At the LDA level, Fe(CN)₂ [P3̄1m, #162] (remark: the magnetic order is undecided) shows a maximum magnetic moment on an individual atom of 3.15 Bohr magnetons, a saturation magnetization of 0.00 T, an absolute DOS spin polarization at E_F of 0.0 % and a ferromagnetic stabilization energy relative to the lowest competing magnetic order of -2 meV per magnetic atom.
At the r²SCAN+U+rVV10 level, KFeO₂ [P2₁2₁2₁, #19] shows a maximum magnetic moment on an individual atom of 3.67 Bohr magnetons, a saturation magnetization of 0.00 T and a ferromagnetic stabilization energy relative to the lowest competing magnetic order of -307.6 meV per magnetic atom. Measurements on KFeO2 (Pbca) find an ordered moment of 3.91 μB (for Fe, neutron powder diffraction).
According to r2SCAN, Rb₃FeO₅ [I4/mcm, #140] has a maximum magnetic moment on an individual atom of 1.28 Bohr magnetons, a saturation magnetization of 0.20 T and a ferromagnetic stabilization energy relative to the lowest competing magnetic order of 3 meV per magnetic atom.
According to PBE, CrF₃ [Pm3̄m, #221] has a maximum magnetic moment on an individual atom of 2.32 Bohr magnetons, a saturation magnetization of 0.00 T and a ferromagnetic stabilization energy relative to the lowest competing magnetic order of -107 meV per magnetic atom. In experiments on CrF3 (R-3c), the ordered moment is 3 μB (for Cr, 4.2 K).
According to r2SCAN, quaternary Heusler MnCoRhSn has a maximum magnetic moment on an individual atom of 3.72 Bohr magnetons, a saturation magnetization of 1.04 T, an absolute DOS spin polarization at E_F of 43 % and a ferromagnetic stabilization energy relative to the lowest competing magnetic order of 104 meV per magnetic atom. When MnCoRhSn (F-43m) is measured, the saturation moment per atom is 1.208 μB (5 K, SQUID magnetometry).
At the r²SCAN+U level, CsFeTiO₄ [Pna2₁, #33] shows a maximum magnetic moment on an individual atom of 3.77 Bohr magnetons, a saturation magnetization of 0.00 T and a ferromagnetic stabilization energy relative to the lowest competing magnetic order of -10 meV per magnetic atom.
At the r²SCAN+U level, CdMn2Cl6 [Pnnm] shows a maximum magnetic moment on an individual atom of 4.50 Bohr magnetons, a saturation magnetization of 0.00 T and a ferromagnetic stabilization energy relative to the lowest competing magnetic order of -14 meV per magnetic atom.
At the r²SCAN+U level, MnWI₅ [Ama2, #40] shows a maximum magnetic moment on an individual atom of 4.51 Bohr magnetons, a saturation magnetization of 0.00 T and a ferromagnetic stabilization energy relative to the lowest competing magnetic order of -94 meV per magnetic atom.
At the r²SCAN+U level, Cs₃Fe₂W₉O₃₀ [Cm, #8] (remark: the magnetic order is undecided) shows a maximum magnetic moment on an individual atom of 3.91 Bohr magnetons, a saturation magnetization of 0.12 T and a ferromagnetic stabilization energy relative to the lowest competing magnetic order of -4 meV per magnetic atom.
At the r2SCAN level, TlEuS₂ [R3̄m, #166] shows a maximum magnetic moment on an individual atom of 6.38 Bohr magnetons, a saturation magnetization of 0.00 T, an absolute DOS spin polarization at E_F of 0.0 % and a ferromagnetic stabilization energy relative to the lowest competing magnetic order of -10 meV per magnetic atom.
At the r²SCAN+U level, K₅Co₃O₈ [P1, #1] shows a maximum magnetic moment on an individual atom of 2.90 Bohr magnetons, a saturation magnetization of 0.00 T and a ferromagnetic stabilization energy relative to the lowest competing magnetic order of -140 meV per magnetic atom.
According to r²SCAN+rVV10, Mn₂SiTe₄ [Pccm, #49] has a maximum magnetic moment on an individual atom of 4.23 Bohr magnetons, a saturation magnetization of 0.00 T and a ferromagnetic stabilization energy relative to the lowest competing magnetic order of -306 meV per magnetic atom.